First-principles data

Calculations on Fr<sub>2</sub>Se<sub>3</sub> (francium selenide) (Cmc2<sub>1</sub>) with r2SCAN+rVV10 yield a volume of 38.8 Å³ per atom. With r2SCAN+rVV10, we obtain for C<sub>22</sub>H<sub>28</sub>N<sub>2</sub>NiO<sub>10</sub> (P-1) a volume of 8.8 Å³ per atom. When Ca4As3 (Pbam) is measured, the volume is 25.64 Å³/atom (150 K, diffraction). With r2SCAN+rVV10, we obtain for Ca<sub>4</sub>As<sub>3</sub> (calcium arsenide) (I-43d) a volume of 25.0 Å³ per atom. Calculations on ScNi4Sb (F-43m) with DFT (r2SCAN) yield a volume of 13.4 Å³ per atom. With DFT (r2SCAN), we obtain for ordered Rb0.5K0.5BF4 (R-3m, #166) a volume of 14.4 Å³ per atom. With r2SCAN+rVV10, we obtain for CsKLiCl3 (Cmcm) a volume of 30.7 Å³ per atom. Calculations on intermetallic Gd<sub>3</sub>Pd<sub>2</sub> (P2<sub>1</sub>/c) with DFT (r2SCAN) yield a volume of 24.5 Å³ per atom. With DFT (r2SCAN), we obtain for intermetallic BaNi<sub>5</sub>Sn<sub>2</sub> (Immm) a volume of 17.4 Å³ per atom. With DFT (r2SCAN), we obtain for La<sub>4</sub>Ir<sub>2</sub>Sn<sub>3</sub>Ge<sub>2</sub> (lanthanum iridium tin germanide) (C2/m) a volume of 25.7 Å³ per atom. With DFT (r2SCAN), we obtain for MnTi<sub>4</sub>Se<sub>8</sub> (manganese titanium selenide) (F-43m) a volume of 22.7 Å³ per atom. With r2SCAN+rVV10, we obtain for Cs3InCl4 (Cmcm) a volume of 33.6 Å³ per atom. Calculations on intermetallic ScHfPtCu (F-43m) with DFT (r2SCAN) yield a volume of 17.4 Å³ per atom. In experiments on BaZnOS (Cmcm), the volume is 19.47 Å³/atom (240 K, diffraction). Calculations on BaZnOS (Pca2<sub>1</sub>) with DFT (r2SCAN) yield a volume of 21.1 Å³ per atom. Calculations on Sc2Zn6Si3 (P-62m) with DFT (r2SCAN) yield a volume of 16.2 Å³ per atom. With DFT (r2SCAN), we obtain for intermetallic Mn<sub>2</sub>Co<sub>5</sub>Ga<sub>3</sub> (R-3m) a volume of 11.6 Å³ per atom. With DFT (r2SCAN), we obtain for intermetallic YPdAgIn (F-43m) a volume of 20.1 Å³ per atom. Calculations on intermetallic Zr<sub>2</sub>Pt<sub>9</sub>Bi (P4/mmm) with DFT (r2SCAN) yield a volume of 16.8 Å³ per atom. Calculations on CeTb<sub>2</sub>YN<sub>4</sub> (cerium terbium yttrium nitride) (P2/m) with DFT (r2SCAN) yield a volume of 15.2 Å³ per atom. With DFT (r2SCAN), we obtain for FeTh<sub>8</sub>S<sub>17</sub> (iron thorium sulfide) (C2/m) a volume of 24.1 Å³ per atom. Calculations on BaCaSi (barium calcium silicide) (P4/nmm) with DFT (r2SCAN) yield a volume of 33.8 Å³ per atom. Calculations on intermetallic Mg<sub>5</sub>Zn (Amm2) with DFT (r2SCAN) yield a volume of 20.8 Å³ per atom. Calculations on Ti<sub>6</sub>Ge<sub>2</sub>Si (P-62m) with DFT (r2SCAN) yield a volume of 16.1 Å³ per atom. With DFT (r2SCAN), we obtain for intermetallic ZrCo<sub>2</sub>Zn (P4/mmm) a volume of 13.8 Å³ per atom. Measurements on Au3Cd5 (I4/mcm) find a volume of 19.25 Å³/atom (diffraction). Calculations on Au3Cd5 (I4/mcm) with DFT (r2SCAN) yield a volume of 19.8 Å³ per atom.